- wurtzite ZnO (P63mc): SCAN calculated band gap 1.17 eV; vs measured: band gap 3.37 eV (wurtzite)
- 1T-nickel ditelluride(10-10) surface, 13.3 Å slab: r2SCAN+rVV10 work function 4.91 eV; vs measured: NiTe2 (P-3m1): work function 4.5 eV (single crystal, (0001) face, 300 K, low-energy cutoff in two-photon photoemission)
- Na2SO4 (Cmcm), neutral Na vacancy (6-fold site), 28-atom cell, from the pure elements: r2SCAN meta-GGA (remark: doubtful: it includes the strain energy of another functional's geometry) defect formation energy 5.41 eV
- RuWO<sub>4</sub> (P-42<sub>1</sub>m, #113): DFT (PBEsol) lattice constant a 4.758 Å, lattice constant c 5.669 Å, density 9.028 g/cm³, mean distance to the nearest neighbour 1.932 Å, shortest distance between two atoms 1.890 Å
- CrB-type nickel monoboride(001) surface, 8.9 Å slab: DFT (PBEsol) work function 5.29 eV
- InAlN2 (R3m), (11-20) surface, 6.6 Å film: HSE06@PBE electron affinity 4.06 eV
- Bi<sub>4</sub>Sb<sub>2</sub>Te<sub>9</sub> (C2/m, #12), atomically thin sheet, 1L: PBE+D3(BJ) mean distance to the nearest neighbour 3.049 Å, height between the outermost atoms 7.623 Å, lattice constant a 4.309 Å, lattice constant b 22.44 Å
- 2H-molybdenum ditelluride, atomically thin sheet, 2L: rVV10 cleavage energy 0.47 J/m2
- Al<sub>5</sub>Cu<sub>3</sub> (Pmm2, #25), gallium dopant on an aluminum site (site 3 of 4), 20% Ga doping: PBEsol+D3(BJ) density of states within about 0.4 eV of the Fermi level 0.311 states/eV per atom
- wurtzite beryllium telluride(11-20) surface, 4.0 Å slab: DFT (PBE) electron affinity 3.03 eV
- TiMg<sub>4</sub>N<sub>4</sub> (P-43m, #215), carbon dopant on a nitrogen site, 6.25% C doping: DFT (PBE) net spin moment of the cell 0.999 μB, largest spin moment on one atom 0.304 μB
- Co<sub>3</sub>Ta, (0001)-oriented film, ca. 10 Å thick, outermost cobalt exchanged for aluminum: r2SCAN meta-GGA (remark: doubtful) work function 4.13 eV
- Al<sub>4</sub>La(100) surface (I4/mmm, #139), 8.7 Å slab: DFT (PBE) calculated band gap 0.00 eV
- Ag<sub>3</sub>KSe<sub>2</sub>(110) surface (C2/m, #12), 4.2 Å slab: SCAN ionization energy 4.95 eV
- CdZn2S3 (R3), Cl substituting for S (site 4 of 4), 1 in 12: DFT (PBEsol) (remark: doubtful: it includes the strain energy of another functional's geometry) substitution energy 1.47 eV
- ZrHf<sub>2</sub>C<sub>2</sub>N (P3m1, #156), neutral carbon self-interstitial, (0001) biaxial strain ε = +2.4%, 24-atom cell, relative to the pure elements: DFT (PBE) defect formation energy 4.05 eV
- CoAgCu2Al6 (P3m1), (11-20) surface, 4.1 Å film: PET-OMat-S (machine-learned potential) surface energy 1.14 J/m2
- Bi<sub>2</sub>Te<sub>2</sub>Se (R3m, #160), atomically thin sheet, 1L: HSE06@PBE calculated smallest direct gap 1.894 eV; vs measured: Bi2Te2Se (R-3m): band gap 0.3 eV (n-type)
- Ba<sub>2</sub>S<sub>3</sub>(110) surface (I4<sub>1</sub>md, #109), 8.6 Å slab: DFT (PBEsol) ionization energy 4.18 eV
- EuPtAl3 (Fmm2): DFT (PBEsol) net moment 1.38 μB/atom
- Ag2Ti3TeP6O24 (R3): HSE06 hybrid DFT calculated widest gap near the Fermi level 3.382 eV, calculated gap between filled and empty levels 3.382 eV
- YSc2N3 (Cmcm), (001) surface, 11.7 Å film: r2SCAN meta-GGA surface energy 1.13 J/m2
- ordered WS<sub>1.5</sub>Se<sub>0.5</sub> (C2/m, #12), atomically thin sheet, 2L: r2SCAN+D3(BJ)-ATM cleavage energy 0.34 J/m2
- disilicon dinitride oxide (Si<sub>2</sub>N<sub>2</sub>O) (Cmc2<sub>1</sub>, #36), neutral oxygen-site vacancy, 30 atoms per supercell, pure elements as reference: SevenNet-0+D3(BJ) (machine-learned potential) defect formation energy 6.70 eV
- ordered Sn<sub>0.25</sub>Si<sub>0.5</sub>Ge<sub>0.25</sub> (R3m, #160): PET-OMat-S (machine-learned potential) energy of mixing from SnSi3 and SnGe3 in the R3m structure 17.13 meV/atom
- ordered In<sub>0.5</sub>Ga<sub>0.5</sub>As (P1, #1), neutral interstitial hydrogen, 24 atoms per supercell, pure elements as reference: LAK (remark: doubtful: it includes the strain energy of another functional's geometry) defect formation energy 1.93 eV
- PbNCSCl (P2<sub>1</sub>/m, #11): rev-vdW-DF2 volume 20.7 Å³/atom; vs measured: PbNCSCl (Pnma): volume 20.74 Å³/atom (293 K, diffraction)
- Sr<sub>3</sub>As<sub>2</sub>O<sub>8</sub> (R-3m, #166), neutral oxygen-site vacancy (3-fold site), 52-atom supercell: PBE0+D4 calculated widest gap near the Fermi level 5.596 eV, calculated gap between filled and empty levels 5.596 eV
- CdPb<sub>3</sub>Se<sub>2</sub>Te<sub>2</sub> (R3m, #160), antimony dopant on a selenium site (next to 6 Pb), 25% Sb doping: DFT (PBEsol) lattice constant a 4.343 Å, lattice constant c 43.07 Å, mean distance from the doped site to its 6 nearest neighbours 3.106 Å, change in volume per atom 0.820 %
- ordered In<sub>0.5</sub>Ga<sub>0.5</sub>Se (P6<sub>3</sub>mc, #186), atomically thin sheet, 1L: PET-MAD-S 1.6+D3(BJ) (machine-learned potential) cleavage energy 0.30 J/m2
- Na<sub>3</sub>ClI<sub>2</sub>(11-20) surface (P-3m1, #164), 6.6 Å slab: PET-MAD-S 1.6 (machine-learned potential) surface energy 0.26 J/m2
- iron platinum (FePt), (110)-oriented film, approximately 8 Å thick: WC density of states within about 0.2 eV of the Fermi level 1.112 states/eV per atom, spin polarisation near the Fermi level -49.76 %, largest spin moment on one atom 3.088 μB